{"formula": "CdHgSSe", "sg": "P3m1, No. 156", "case": "biaxial ε∥ = -3%, (0001) plane", "xc": "PET-OMAD-S (machine-learned potential)", "remark": "without LO-TO splitting", "highest zone-center phonon frequency [cm-1]": 266}
{"formula": "NbZrCN", "sg": "R3m, No. 160", "xc": "DFT (PBEsol)", "density of states within about 0.2 eV of the Fermi level [states/eV per atom]": 0.328, "mean Fermi velocity [10⁵ m/s]": 6.791}
{"formula": "HfTiC", "sg": "R3m, No. 160", "case": "biaxial ε∥ = +0.5%, (10-10) plane", "xc": "DFT (PBEsol)", "density of states within about 0.2 eV of the Fermi level [states/eV per atom]": 0.586, "mean Fermi velocity [10⁵ m/s]": 3.212, "energy relative to the unstrained cell [meV/atom]": 0.459, "mean in-plane stress, positive in tension [GPa]": 1.449}
{"formula": "ZrSiO4", "sg": "F-43m, No. 216", "case": "biaxial ε∥ = -1.5%, (110) plane", "xc": "rigid-ion Morse (force field)", "energy relative to the unstrained cell [meV/atom]": 3.636, "mean in-plane stress, positive in tension [GPa]": -1.553}
{"formula": "AgCuAl2", "sg": "P-6m2, No. 187", "xc": "DFT (PBE)", "formation energy [eV/atom]": -0.08}
{"formula": "CuTaS3", "sg": "Pnma", "case": "-1.2% biaxial strain in the (001) plane", "experiment": "CuTaS3 (Pnma): optical gap 1.0 eV (roughly, at an unstated temperature, by diffuse reflectance, on a powder)", "xc": "DFT (PBEsol)", "theoretical smallest direct gap [eV]": 0.224}
{"formula": "MnFe2CoNi2", "sg": "P2/m, No. 10", "xc": "DFT (PBE)", "net magnetic moment [μB/atom]": 1.96}
{"formula": "MnCu3", "sg": "Cmmm", "xc": "DFT (PBEsol)", "remark": "not the ground state", "formation energy [eV/atom]": 0.16}
{"formula": "Be2RuPt", "sg": "P4/mmm, No. 123", "case": "at a pressure of 4 GPa", "xc": "DFT (PBEsol)", "lowest optical phonon at the zone centre (negative if imaginary) [cm⁻¹]": 120.2}
{"formula": "Zr5SiN8", "sg": "I-4", "xc": "DFT (PBE)", "density [g/cm³]": 5.201, "mean distance to the nearest neighbour [Å]": 1.938, "lattice constant a [Å]": 7.505, "lattice constant c [Å]": 6.759, "mean distance from the Zr site to its 4 nearest neighbours [Å]": 2.121}
{"formula": "wurtzite GaN", "sg": "P63mc", "experiment": "band gap 3.45 eV (298 K, direct)", "xc": "AM05", "theoretical smallest direct gap [eV]": 2.010}
{"formula": "SnGe6C", "sg": "Pm, No. 6", "xc": "LAK", "density of states within about 0.2 eV of the Fermi level [states/eV per atom]": 0.154}
{"formula": "ScSbO4", "sg": "I-4, No. 82", "xc": "DFT (PBEsol)", "remark": "doubtful", "hole mass (harmonic mean over directions) [m_e]": 4.190}
{"formula": "2H-NbSe2", "case": "(0001) plane strained biaxially by +1%, remaining dimensions unchanged", "xc": "r2SCAN+D3(BJ)", "mean distance to the nearest neighbour [Å]": 2.605, "shortest distance from Se to its first shell of neighbours [Å]": 2.605, "longest distance from Se to its first shell of neighbours [Å]": 2.605}
{"formula": "PbCdTe2", "sg": "R-3m, No. 166", "xc": "DFT (PBE)", "remark": "doubtful", "density of states within about 0.2 eV of the Fermi level [states/eV per atom]": 0.110}
{"formula": "RuNbN2", "sg": "I4_1/amd, No. 141", "xc": "MACE-MPA-0 (machine-learned potential)", "formation energy [eV/atom]": -0.25}
{"formula": "YSc2InN4", "sg": "P2/m, No. 10", "case": "biaxial ε∥ = +3.6%, (001) plane", "xc": "DFT (r2SCAN)", "lattice constant a [Å]": 5.869, "lattice constant b [Å]": 3.416, "lattice constant c [Å]": 5.665, "density [g/cm³]": 5.469, "mean distance to the nearest neighbour [Å]": 2.334, "shortest distance from Y to its first shell of neighbours [Å]": 2.409}
{"formula": "Sn3SeTe2", "sg": "P-3m1, No. 164", "case": "(0001) plane strained biaxially by -2.25%, remaining dimensions unchanged", "xc": "DFT (r2SCAN)", "energy relative to the unstrained cell [meV/atom]": 11.34, "mean in-plane stress, positive in tension [GPa]": -2.741}
{"formula": "ordered ZnS0.5Se0.5", "sg": "P3m1, No. 156", "case": "uniaxial strain ∥ [0001]: -1%", "xc": "MACE-MPA-0 (machine-learned potential)", "energy relative to the unstrained cell [meV/atom]": 0.732, "uniaxial stress, positive in tension [GPa]": -1.052}
{"formula": "ordered Sc0.5In0.5N", "sg": "C2/m, No. 12", "case": "sheared by +1.5% between the [001] and [010] axes", "xc": "DFT (PBEsol)", "mean distance to the nearest neighbour [Å]": 2.247, "shortest distance from N to its first shell of neighbours [Å]": 2.218, "longest distance from N to its first shell of neighbours [Å]": 2.345}
{"formula": "LiMg6GaO8", "sg": "P4/mmm, No. 123", "case": "uniaxial strain ∥ [110]: -1%", "xc": "CHGNet 0.3.0 (machine-learned potential)", "energy relative to the unstrained cell [meV/atom]": 0.614, "uniaxial stress, positive in tension [GPa]": -2.144}
{"formula": "PtNiGe2", "sg": "Pmn21", "xc": "r2SCAN+rVV10", "density of states within about 0.2 eV of the Fermi level [states/eV per atom]": 0.318}
{"formula": "W3MoS2Se6", "sg": "P3m1", "xc": "HSE06+D3(BJ)-ATM", "theoretical smallest direct gap [eV]": 1.834}
{"formula": "ordered CdS0.5Se0.5", "sg": "P3m1, No. 156", "case": "(0001) plane strained biaxially by +2.25%, remaining dimensions unchanged", "xc": "SevenNet-l3i5 (machine-learned potential)", "energy relative to the unstrained cell [meV/atom]": 9.458, "mean in-plane stress, positive in tension [GPa]": 2.292}
{"formula": "ordered Mg0.5Zn0.5Se", "sg": "R-3m, No. 166", "xc": "WC", "remark": "doubtful: the gap is so narrow that the bands may be inverted", "mean electron effective mass [m_e]": 0.21}
{"formula": "Si2CSn", "sg": "Pmm2, No. 25", "xc": "PET-OMAD-S (machine-learned potential)", "shear modulus (Hill average) [GPa]": 28.58, "Young's modulus (Hill average) [GPa]": 78.45, "Poisson's ratio (Hill average)": 0.372, "Vickers hardness (empirical estimate) [GPa]": 4.315, "longitudinal speed of sound in a polycrystal [km/s]": 5.614, "transverse speed of sound in a polycrystal [km/s]": 2.530}
{"formula": "B20 MnSi", "sg": "P213", "case": "+1% uniaxial strain along [110]", "experiment": "unstrained MnSi (P213): volume 11.84 Å³/atom (diffraction)", "xc": "PET-OMat-S (machine-learned potential)", "volume [Å³/atom]": 11.6}
{"formula": "NiAu", "sg": "C2/m", "case": "-3% biaxial strain in the (100) plane", "xc": "DFT (PBEsol)", "density of states within about 0.2 eV of the Fermi level [states/eV per atom]": 1.162, "spin polarisation near the Fermi level [%]": -57.75, "largest spin moment on one atom [μB]": 0.329, "mean in-plane stress, positive in tension [GPa]": -10.66}
{"formula": "Sb2S3", "sg": "R-3m, No. 166", "case": "biaxial ε∥ = -1%, (0001) plane", "xc": "PBE+D3(BJ)", "remark": "doubtful: the gap is so narrow that the bands may be inverted", "mean electron effective mass [m_e]": 0.18}
{"formula": "AuSbSSe", "sg": "R3m, No. 160", "xc": "DFT (PBE)", "remark": "doubtful: it includes the strain energy of another functional's geometry", "formation energy [eV/atom]": -0.09}
{"formula": "diamond-cubic Ge", "sg": "Fd-3m, No. 227", "experiment": "bulk modulus 77.2 GPa (diamond, 298 K)", "xc": "GFN1-xTB (tight binding)", "bulk modulus [GPa]": 69}
{"formula": "Ni2BiPO6", "sg": "Cmcm", "xc": "PBE+U", "lattice constant a [Å]": 7.822, "lattice constant b [Å]": 11.97, "lattice constant c [Å]": 5.311}